Computed values

| crystal | space group | system | experiment | method | remark | result |
|---|---|---|---|---|---|---|
| zinc-blende ZnS | F-43m | +0.8% biaxial strain in the (001) plane | unstrained ZnS (zincblende, F-43m): hole mass = 0.59 m_e (300 K) | PBE | - | hole effective mass (harmonic mean over directions) 0.370 mₑ |
| rubidium platinum carbide Rb2PtC2 | P-3m1, #164 | - | - | PBEsol | doubtful | hole effective mass (harmonic mean over directions) 0.394 mₑ |
| zinc blende ZnO | - | - | ZnO (hexagonal, P63mc): thermal conductivity = 54 W/(m K) (300 K, mean over crystal axes) | PET-MAD-S 1.6+D3(BJ) (machine-learned potential) | - | directionally averaged lattice thermal conductivity κ_L at 300 K 64.35 W/m·K; isotropic average of the lattice thermal conductivity tensor at 300 K in the absence of isotopic disorder 73.34 W/m·K |
| magnesium silver bismuth antimonide Mg2Ag2BiSb | P-4m2, #115 | - | - | PET-OMAD-S (machine-learned potential) | - | transverse elastic wave velocity in the polycrystal 1.443 km s⁻¹; Θ_D (elastic) 169.5 K |
| hafnium boride HfB2 | P6/mmm, #191 | with the lattice vectors of AlB2 | unstrained HfB2 (P6/mmm): resistivity = 10 μΩ cm | PBEsol | - | electrical resistivity at 300 K 2.9 μΩ cm |
| cubic Laves phase LuAl2 | Fd-3m, #227 | - | - | PBEsol+SOC | - | mean atomic volume 18.8 Å^3/atom |
| strontium molybdenum sulfide SrMoS4 | I41/a, #88 | - | - | PET-OMAD-S (machine-learned potential) | without LO-TO splitting | highest phonon wavenumber at q = 0 (without LO–TO splitting) 490 cm⁻¹ |
| zinc selenide ZnSe | - | external pressure of 1.5 GPa | ZnSe (F-43m) at ambient pressure: a = 5.67 Å (298 K), density = 5.26 g/cm³ (theoretical density) | PBEsol | - | a 5.590 Å; mass density 5.488 g/cm³; average nearest-neighbor distance 2.421 Å; shortest bond length from Zn to its first coordination sphere 2.421 Å; distance from zinc to the furthest atom in its first coordination sphere 2.421 Å; volumetric strain -2.120 % |
| ordered LiAl0.5Ga0.5Te2 | I-4, #82 | - | - | PBEsol | - | longitudinal sound speed in the polycrystalline material 3.247 km s⁻¹; transverse elastic wave velocity in the polycrystal 1.679 km s⁻¹; Θ_D (elastic) 181.2 K |
| CsCl-type LiAg | - | - | - | LAK | - | density of states within about 0.2 eV of the Fermi energy 0.293 states/eV per atom |
| HfNbCSi | P4/mmm, #123 | - | - | PBEsol | - | Θ_D (elastic) 468.8 K |
| AlBAs2 | P-4m2, #115 | - | - | r2SCAN | - | hole effective mass (harmonic mean over directions) 0.232 mₑ |
| zinc blende CdS | F-43m, #216 | ε_biax = +1.5% in the (001) plane | CdS (F-43m): highest zone-centre phonon = 246 cm⁻¹ (film, 4.1 nm, 100 K, in situ resonant Raman) | PBEsol | without LO-TO splitting | highest phonon wavenumber at q = 0 (without LO–TO splitting) 234 cm⁻¹ |
| Ir | - | - | electron–phonon coupling constant = 0.35 (fcc) | r2SCAN | doubtful | EPC constant λ 0.429 |
| titanium niobium carbide TiNbC | P3m1, #156 | - | - | r2SCAN | - | mean atomic volume 13.5 Å^3/atom |
| InGa2AlP4 | P-4m2 | - | - | PBE+D4 | - | conduction-band effective mass 0.19 mₑ |